Simulation summary

When GaS (3-layer polytype, R-3m) is measured, the band gap is 2.55 eV (film, room-temperature photoluminescence).
Q: What does HSE06+D3 give for rhombohedral GaS (gallium sulfide) [R-3m] (-1.2% [11-20] uniaxial strain)?
A: The calculated band gap is 2.53 eV.

Task: estimate the hybrid DFT (HSE06) result for trigonal SnCaSeO6 [P312].
Answer: calculated band gap 4.35 eV

Task: estimate the LDA (VWN) result for RuAlCo [Pmm2] (remark: not the ground state).
Answer: calculated band gap 0.00 eV

Task: estimate the hybrid DFT (HSE06) result for monoclinic Ga2InAlCu2Ag2Se4Te4 [C2].
Answer: calculated band gap 1.19 eV

Q: What does evGW@r2SCAN give for monoclinic Al2F3 (aluminum fluoride) [C2/m] (at the lattice parameters of In2F3)?
A: The calculated band gap is 1.78 eV.

Task: estimate the DFT (r2SCAN) result for trigonal Co8NiPd intermetallic [P3m1].
Answer: calculated band gap 0.00 eV

Task: estimate the rVV10 result for orthorhombic Os2Fe4GaSn intermetallic [Amm2] (-2.4% biaxial strain parallel to (010)).
Answer: calculated band gap 0.00 eV

Measurements on UPtGa (P-62m) find a band gap of 0 eV (ZrNiAl type, a metal, no gap).
Q: What does DFT (PBEsol) give for hexagonal UPtGa intermetallic [P-62m]?
A: The calculated band gap is 0.00 eV.